DFT results

BZr (Pnma) | r²SCAN | average surface energy γ_avg of the Wulff particle: 2.37 J/m2 | relative area of the most exposed facet family in the Wulff construction: 20 % | degree of flatness of the equilibrium particle shape: 1.061 | elongation of the Wulff shape: 1.07 | degree of sphericity of the equilibrium crystal habit: 0.95 | formation energy of a 5-nanometer particle: -0.484 eV/atom
BrISr (Pnma) | HSE06 | calculated direct band gap: 5.12 eV | calculated band gap including spin-orbit coupling: 4.86 eV; vs lab value: optical gap 5.7 eV (78 K)
Al7N8Y (Cm), O_N defect | the study of a defect (r2SCAN, along one configuration coordinate) | full width at half maximum of the defect emission at 300 K: 0.77 eV | Huang-Rhys factor of the defect: 28.1
scheelite SrWO4 (I41/a) | HSE06 | calculated direct band gap: 6.18 eV | calculated band gap including spin-orbit coupling: 6.13 eV | D_calc: 6.27 g/cm^3 | E_hull (compound itself excluded from the hull): -134 meV/atom; vs lab value: density 6.35 g/cm³ (scheelite, calculated from X-ray cell)
Sr12LaCu12Sc11Se36 (C2/m) | r²SCAN | D_calc: 5.29 g/cm^3 | E_hull (compound itself excluded from the hull): 5 meV/atom | cohesive energy Ec: 4.58 eV/atom
CoO6TeZn2 (C2/c), neutral Vac_O defect | r2SCAN+U | vacancy-induced change in total magnetic moment: 0.00 μ_B
KMgAs (P4/nmm) | r²SCAN | net spin moment: 0.00 μB/atom
GaS2Se3Y6 (C2/m), neutral Vac_Ga defect, Ga-rich | r2SCAN+rVV10 | E_form: 2.39 eV
La3Mg3Y2 (Immm) | r²SCAN | ΔEf: -0.07 eV/atom
AgCd2Y (Cmcm) | r2SCAN+rVV10 | net spin moment: 0.00 μB/atom
IrSr2 (P-3m1) | optB86b-vdW | interlayer sliding barrier: 4.87 meV/Å² | interlayer sliding barrier (at the harder gap if there are two): 4.87 meV/Å²
Fe2NZr4 (Fd-3m) | r²SCAN | bulk elastic modulus: 135 GPa